NaH$_3$Se$_2$O$_6$ (sodium trihydrogen selenite) in P2$_1$/c by RPBE (remark: it relaxed far from the starting structure) -> formation energy per atom -0.92 eV/atom [experiment: formation enthalpy = -1316.6 kJ/mol, or -1.1372 eV/atom (single crystal, 298.15 K, solution/reaction calorimetry)]
tetragonal tungsten disilicide by B3LYP -> formation energy per atom -0.04 eV/atom [experiment: formation enthalpy = -91.8 kJ/mol]
spinel CdCr2O4 in Fd-3m by hybrid DFT (HSE06) -> formation energy per atom -2.04 eV/atom
perovskite barium stannate by B3LYP -> formation energy per atom -2.28 eV/atom
SnGaKSe$_4$ in I222 by PBE+D3 -> formation energy per atom -0.68 eV/atom
Pb$_4$V$_2$O$_{21}$Se$_6$ in Fdd2 by revPBE (remark: it relaxed far from the starting structure) -> formation energy per atom -1.15 eV/atom
Ba3Cr2O8 in R-3m by HSEsol -> formation energy per atom -2.54 eV/atom
Pd$_2$LaAs$_2$ in I4/mmm by rVV10 -> formation energy per atom -0.83 eV/atom
high-temperature germanium disulfide by revPBE (remark: it relaxed far from the starting structure) -> formation energy per atom -0.34 eV/atom [experiment: formation enthalpy = -125 kJ/mol (at 298 K, by fluorine bomb calorimetry)]
gamma-silicon nitride in Fd$\bar{3}$m by PBE0 -> formation energy per atom -1.05 eV/atom [experiment: formation enthalpy = -776 kJ/mol (powder, oxide melt drop solution calorimetry)]
PbB4O7 in Pmn21 by HSEsol -> formation energy per atom -2.42 eV/atom [experiment: formation enthalpy = -2858 kJ/mol (298 K)]
monoclinic Ni$_3$Ta by DFT (PBEsol) -> formation energy per atom -0.39 eV/atom